Simulation summary

Task: estimate the PBEsol result for MoPt₃Cu₂ (P4/mmm) (+1% biaxial strain in the (001) plane).
Answer: calculated band gap Eg 0.00 eV

Q: What does RS-DDH give for pyrite-type ZnO₂ (-1.5% uniaxial strain along [111]) (remark: doubtful: the k-points may have missed a band edge, or a crossing of bands)?
A: The calculated band gap Eg is 5.19 eV.
When ZnO2 (Pa-3) is measured, the band gap is 4.6 eV (nanostructure, optical absorption).